InGaN2 (space group P3m1)
functional: BLYP
lowest optical phonon at the zone centre (negative if imaginary): 107.1 cm⁻¹

zinc-blende GaP (space group F-43m), +2.4% biaxial strain in the (001) plane
functional: MACE-MPA-0 (machine-learned potential)
volume: 21.3 Å³ per atom
measured: unstrained GaP (F-43m): volume = 20.24 Å³/atom (diffraction)

ordered Mg0.5Zn0.5O (space group Cm, No. 8), (001) biaxial strain, ε = -1.5%
functional: GGA-PBEsol
remark: without LO-TO splitting
top optical phonon: 555 cm⁻¹

SnS (tin monosulfide), 2D sheet
functional: r²SCAN
electron affinity: 3.63 eV

NaPt4Sb2 (space group R-3m), on the lattice of NaCu4Sb2
functional: r²SCAN
density of states within about 0.2 eV of the Fermi level: 0.550 states/eV per atom

MgAl (space group Fd-3m, No. 227)
functional: WC
remark: doubtful
density of states within about 0.2 eV of the Fermi level: 0.422 states/eV per atom

ThTc2Si2 (space group I4/mmm, No. 139), (001) biaxial strain, ε = -0.8%
functional: r2SCAN+SOC
density of states within about 0.2 eV of the Fermi level: 0.902 states/eV per atom
energy relative to the unstrained cell: 0.917 meV/atom
mean in-plane stress, positive in tension: -0.810 GPa

WMo3S6Se2 (space group Cm, No. 8), at 2 GPa
functional: r2SCAN+D3(BJ)
longest distance from Se to its first shell of neighbours: 2.520 Å
change in volume: -3.642 %

NiMgZn2 (space group P4/mmm, No. 123)
functional: PET-OMat-S (machine-learned potential)
bulk modulus: 83 GPa

alpha2-Ti3Ga, (0001) biaxial strain, ε = -0.75%
functional: GGA-PBEsol
energy relative to the unstrained cell: 1.452 meV/atom
mean in-plane stress, positive in tension: -2.040 GPa

ZrMoCS (space group P-6m2)
functional: MACE-MPA-0 (machine-learned potential)
elastic constant C44: 66.15 GPa

NbP (niobium phosphide) (space group I4_1md, No. 109), uniaxial [110] strain of -1.6%
functional: PET-OMAD-S (machine-learned potential)
volume: 15.5 Å³ per atom

Al3PAs2 (space group P3m1, No. 156), (0001) biaxial strain, ε = -1.2%
functional: GGA-PBEsol
energy relative to the unstrained cell: 3.487 meV/atom
mean in-plane stress, positive in tension: -2.083 GPa

CdHgBr2I2 (space group P-4m2, No. 115), uniaxial [110] strain of -0.5%
functional: PBE+D3(BJ)
volume: 36.7 Å³ per atom

CsCl-type lithium auride (space group Pm-3m, No. 221)
functional: CHGNet 0.3.0 (machine-learned potential)
volume: 15.4 Å³ per atom

KI (potassium iodide) (space group Fm-3m, No. 225), at 3 GPa
functional: LDA
calculated band gap: 4.35 eV
measured: KI (rocksalt, Fm-3m) at ambient pressure: band gap = 6.2 eV

Sn6SSe5 (space group C2/m, No. 12), at the lattice parameters of Pb6SSe5
functional: GGA-PBE
mean distance to the nearest neighbour: 3.036 Å
mean distance from the Sn site to its 6 nearest neighbours: 3.092 Å

t-selenium
functional: PBE+D2
calculated smallest direct gap: 0.821 eV
measured: smallest direct gap = 1.95 eV (at an unstated temperature)

NbSiC2 (space group P6_3mc, No. 186)
functional: PET-OMAD-S (machine-learned potential)
elastic constant C44: 47.56 GPa

SnWTe4 (space group P2/m, No. 10), at 4 GPa
functional: rev-vdW-DF2
volume: 26.8 Å³ per atom

ordered ZnS0.875Se0.125 (space group Fmm2, No. 42)
functional: LDA
energy of formation: -0.53 eV per atom

Au3Cu5Sn8 (space group Pm, No. 6), uniaxial [001] strain of +3%
functional: GGA-PBEsol
calculated band gap: 0.00 eV

cubic strontium chloride, CaF2-type starting structure
functional: GGA-PBEsol
energy relative to the Pnnm structure: -56.76 meV/atom

λ-manganese dioxide, AFM stacking of FM (001) layers
functional: LDA+U
net moment: 0.00 μB per atom